Computed values

* ordered Ta₀.₅Nb₀.₅C (space group P6̄m2, hexagonal), O_C defect (next to 3 Nb and 2 Ta), 25% O: r2SCAN+rVV10 electronic DOS in a window of about ±0.4 eV centered on the Fermi energy 0.494 states/eV per atom
* Ag₂PbO₂ (space group C2/c, monoclinic), Zn_Ag defect (6-fold site), 12.5% Zn: DFT-PBE a-axis length 8.755 Å, b-axis length 9.178 Å, c lattice constant 6.245 Å, average of the 2 shortest interatomic distances from the doping site 1.882 Å, relative change in volume per atom -0.449 %
* ordered Hf₀.₅Zr₀.₅N (space group P6̄m2, hexagonal), O_N defect, under -1.2% of biaxial strain in the (0001) plane, 5.56% O: DFT-PBEsol electronic DOS in a window of about ±0.4 eV centered on the Fermi energy 0.263 states/eV per atom
* SnMoS₄ (space group P6̄m2, hexagonal), Sc_Sn defect, under -2% of biaxial strain in the (0001) plane, 1 in 4: vdW-DF-cx (remark: doubtful: it includes the strain energy of another functional's geometry) ΔE_sub -4.41 eV
* WSSe (space group P3̄m1, trigonal), isolated sheet, 4 layers: r2SCAN+rVV10 calculated bandgap 0.94 eV [measured: WSSe (P3m1): optical gap 1.9 eV (film, 1 layer, 0 K, photoluminescence)]
* Sc2GaAlN4 (space group P4/mmm): MACE-MPA-0 (machine-learned potential) compression modulus 198 GPa
* L12 Pd₃Fe(111) surface, 6.6 Å film: DFT-PBEsol workfunction 5.12 eV
* InAl₂P₃ (space group Imm2, orthorhombic): HSE06@PBE calculated minimum vertical band gap 2.345 eV
* rocksalt NiO(110) surface, 7.3 Å film: DFT-PBEsol (remark: doubtful) nearest-neighbor distance averaged over all atoms 1.978 Å, film thickness measured between the outermost atomic centers 5.735 Å, minimum distance between any two atoms 1.907 Å
* orthorhombic PdS2 (space group Pbca), sheet, 2 layers: rVV10 ionization potential 5.27 eV
* PbBr₂ (space group P6₃mc, hexagonal), isolated sheet, 2 layers: DFT (LDA) electron affinity 4.70 eV
* α-Co: PW91 net magnetization 1.61 μB/atom [measured: saturation moment per atom 1.715 μB (single crystal, Magnetic balance from -183 degC up)]
* Mn₃As₂(010) surface (space group C2/m, monoclinic), 3.5 Å film: DFT-PBEsol nearest-neighbor distance averaged over all atoms 2.374 Å, film thickness measured between the outermost atomic centers 2.927 Å, minimum distance between any two atoms 2.337 Å
* VW(010) surface (space group Cmmm, orthorhombic), 4.4 Å film: SevenNet-0 (machine-learned potential) surface formation energy 3.42 J m⁻²
* A-type Y2O3 (space group P-3m1), (0001) surface, 5.9 Å film: HSE06@PBE calculated bandgap 5.51 eV [measured: bulk Y2O3 (cubic, Ia-3): band gap 5.6 eV]
* Li₃InGa, thin (112̄0)-oriented layer, about 9 Å thick, with Hg for the outermost In: DFT-PBE nearest-neighbor distance averaged over all atoms 2.732 Å, out-of-plane distance between the outermost atoms 7.331 Å, nearest-neighbor distance between a substituted site and the rest of the film 2.703 Å
* ordered Sn₀.₃Ge₀.₄Si₀.₃ (space group R3m, rhombohedral), neutral Ge_Sn defect (next to 1 Ge and 3 Si), 30-atom cell, from the pure elements: DFT (r2SCAN) (remark: doubtful: it includes the strain energy of another functional's geometry) ΔEf -0.24 eV
* Sb2STe2 (space group R3m): SevenNet-l3i5+D3(BJ) (machine-learned potential) heat of formation -0.19 eV/atom
* ordered MgS₀.₅Te₀.₅ (space group P3m1, trigonal): DFT (r2SCAN) direction-averaged optical dielectric constant 4.486, orientationally averaged refractive index in the long-wavelength limit 2.118, birefringence (ne − no) 0.017
* MoNiP (space group P6̄2m, hexagonal), Pt_Ni defect, 1 in 9: DFT (r2SCAN) electronic DOS in a window of about ±0.4 eV centered on the Fermi energy 0.602 states/eV per atom
* ZnSiSe₃ (space group R3c, rhombohedral): DFT-PBE a-axis length 6.460 Å, c lattice constant 17.37 Å, mass density 5.242 g/cc, nearest-neighbor distance averaged over all atoms 2.453 Å, minimum distance between any two atoms 2.421 Å
* wurtzite GaAs (space group P63mc), (10-10) surface, 6.9 Å film: rSCAN ionization potential 5.27 eV [measured: GaAs (F-43m): ionisation energy 5.56 eV]
* Sn, thin (111)-oriented layer, about 8 Å thick, with Ag for the outermost Sn: DFT-PBEsol nearest-neighbor distance averaged over all atoms 2.863 Å, out-of-plane distance between the outermost atoms 4.228 Å, nearest-neighbor distance between a substituted site and the rest of the film 2.863 Å
* ordered Hf₀.₅Ti₀.₅O₂(001) surface (space group C2/m, monoclinic), 19.6 Å film: DFT-PBE electron affinity 3.53 eV